First-principles data

Li2Cu5Si4O14 in P-1
functional: r2SCAN+U
formation energy: -2.10 eV per atom

CuCoIrS4 in Imma
functional: r2SCAN meta-GGA
wavelength (dip in reflectance): 440 nm
reflectance (dip in reflectance): 33 %

YNi2Al2 in I4/mmm
functional: r2SCAN meta-GGA
mean Bader charge (Y): 1.71 e
mean Bader charge (Ni): -2.13 e
mean Bader charge (Al): 1.28 e

La3Mg4Pt4 in Immm
functional: r2SCAN meta-GGA
elastic constant (C11): 117 GPa
elastic constant (C12): 72.5 GPa
elastic constant (C13): 66.4 GPa
elastic constant (C22): 106 GPa
elastic constant (C23): 49.3 GPa
elastic constant (C33): 99.5 GPa

CrTa2Te6 in C2/m
functional: r2SCAN+rVV10
mean Bader charge (Cr): 0.95 e
mean Bader charge (Ta): 1.31 e
mean Bader charge (Te): -0.60 e

Cm2GeBr2 in P-3m1
functional: r2SCAN+rVV10
mean electron effective mass: 0.37 electron masses

PdCu2Ga2 in C2/m
functional: r2SCAN meta-GGA
density: 9.21 g/cm³

La3CuAg2In3 in P-62m
functional: r2SCAN meta-GGA
plasma frequency: 2.42 eV
rms Fermi velocity: 2.94 ×10⁵ m/s
resistivity times mean free path: 27.1 ×10⁻¹⁶ Ω m²
lowest plasma frequency: 1.87 eV
highest plasma frequency: 3.26 eV
resistivity times mean free path along best axis: 14.9 ×10⁻¹⁶ Ω m²

CsMgTiBr6 in C2
functional: r2SCAN+U+rVV10
effective density of valence states at 300 K: 4.9e+20 per cm³
distance to the next valence band of its spin: 1.09 eV
distance to the valence top of the other spin: 1.13 eV

NaLi2IrCl8 in P-1
functional: r2SCAN+rVV10
electron density of states mass: 7.2 m_e
effective density of conduction states at 300 K: 4.8e+20 per cm³
distance to the next conduction band of its spin: 0.13 eV
hole mass: 6.2 m_e
hole density of states mass: 8.2 m_e
effective density of valence states at 300 K: 5.9e+20 per cm³

LaPd2Au4 in I4/mmm
functional: r2SCAN meta-GGA
electrons per atom (filled shells, La 5d): 2.2
band centre from the Fermi level (filled shells, La 5d): -3.63 eV
electrons per atom (filled shells, La 4f): 0.2
band centre from the Fermi level (filled shells, La 4f): -3.25 eV
electrons per atom (filled shells, Pd 4d): 9.4
band centre from the Fermi level (filled shells, Pd 4d): -2.45 eV

Rb3HPo in Pm-3m
functional: HSE06 hybrid DFT
theoretical least direct gap: 2.90 eV
theoretical band gap with spin-orbit coupling: 2.25 eV
theoretical least direct gap with spin-orbit coupling: 2.25 eV

C5H6N2O2S in P-1
functional: r2SCAN+rVV10
theoretical least direct gap slope with log volume: 1.94 eV
hydrostatic bulk modulus: 13.3 GPa

Sr2Ni15Zn2 in R-3m
functional: r2SCAN meta-GGA
quadrupole coupling size (Zn): 13.2 MHz
highest NQR line (Zn): 3.97 MHz

La2Ir3Al9 in Cmcm
functional: r2SCAN meta-GGA
elastic constant (C11): 257 GPa
elastic constant (C12): 99.0 GPa
elastic constant (C13): 60.1 GPa
elastic constant (C22): 250 GPa
elastic constant (C23): 79.0 GPa
elastic constant (C33): 201 GPa

ScPt5Al2 in I4/mmm
functional: r2SCAN meta-GGA
formation energy: -1.14 eV per atom

Ni14ZnAl in Amm2
functional: r2SCAN meta-GGA
magnetisation: 0.57 T
spin polarisation at Fermi level: -67 %

Cu2Au2Zn in C2/m
functional: r2SCAN meta-GGA
field gradient Vzz (Cu): 0.95 ×10²¹ V/m²
field gradient's asymmetry (Cu): 0.97
quadrupole coupling size (Cu): 5.05 MHz
highest NQR line (Cu): 2.89 MHz
field gradient Vzz (Zn): 2.80 ×10²¹ V/m²
field gradient's asymmetry (Zn): 0.13

C8H14N2O5 in Cc
functional: r2SCAN+rVV10
electron mass (along [10−1]): 3.5 m_e
electron mass (along b): 6.5 m_e
electron mass (at 26° from the normal to the bc plane): 22 m_e

La2Rh4Bi3 in Cmce
functional: r2SCAN meta-GGA
plasma frequency: 2.41 eV
rms Fermi velocity: 2.69 ×10⁵ m/s
resistivity times mean free path: 25.4 ×10⁻¹⁶ Ω m²
lowest plasma frequency: 2.20 eV
highest plasma frequency: 2.67 eV
resistivity times mean free path along best axis: 21.5 ×10⁻¹⁶ Ω m²

La2ScSbO7 in Imma
functional: r2SCAN meta-GGA
bulk modulus: 167 GPa

MgZrPd2Al2 in P-3m1
functional: r2SCAN meta-GGA
width of hyperbolic range: 0.00 eV
mean interband ε2 from 800 to 2500 nm: 25

PdSb4 in P21/c
functional: r2SCAN+rVV10
interband ε2 (3 eV): 20
interband ε2 (5 eV): 6.8

Pd3Au2Al2 in C2/m
functional: r2SCAN meta-GGA
field gradient Vzz (Al): 1.75 ×10²¹ V/m²
field gradient's asymmetry (Al): 0.29
quadrupole coupling size (Al): 6.19 MHz
highest NQR line (Al): 1.83 MHz

TaN in I41md
functional: r2SCAN meta-GGA
bulk modulus: 359 GPa
expt.: TaN (P-6m2): bulk modulus 351 GPa (powder, in situ high-pressure X-ray diffraction)

NiPaU2S5 in Cmc21
functional: r2SCAN meta-GGA
states at the Fermi level per eV per atom of its element (Ni 3d): 0.28
states at the Fermi level per eV per atom of its element (Pa 6d): 0.14
states at the Fermi level per eV per atom of its element (Pa 5f): 0.26
states at the Fermi level per eV per atom of its element (U 6d): 0.11
states at the Fermi level per eV per atom of its element (U 5f): 0.68
states at the Fermi level per eV per atom of its element (S 3p): 0.036

ScHfCo in C2/m
functional: r2SCAN meta-GGA
formation energy: -0.16 eV per atom

beta-RbMnCl3·2H2O
functional: HSE06 hybrid DFT
sizes of the largest moments within atomic spheres (Mn): 4.26 μB

Sr2IrPd3Sb4 in P-4m2, 121Sb Mössbauer spectrum
functional: r2SCAN meta-GGA
mean isomer shift against InSb: 0.50 mm/s

ScZr2Fe4Ge4 in Immm
functional: r2SCAN meta-GGA
plasma frequency: 1.65 eV
rms Fermi velocity: 1.87 ×10⁵ m/s
resistivity times mean free path: 36.5 ×10⁻¹⁶ Ω m²
lowest plasma frequency: 1.37 eV
highest plasma frequency: 1.94 eV
resistivity times mean free path along best axis: 28.8 ×10⁻¹⁶ Ω m²

Mg2ZnGa3 in Fmmm
functional: r2SCAN meta-GGA
states at the Fermi level: 0.29 per eV per atom

Rb2NaAgSe2 in Ibam
functional: r2SCAN+rVV10
quadrupole coupling size (Na): 0.898 MHz
highest NQR line (Na): 0.511 MHz
field gradient Vzz (Ag): 1.00 ×10²¹ V/m²
field gradient's asymmetry (Ag): 0.92
field gradient Vzz (Se): 9.41 ×10²¹ V/m²
field gradient's asymmetry (Se): 0.88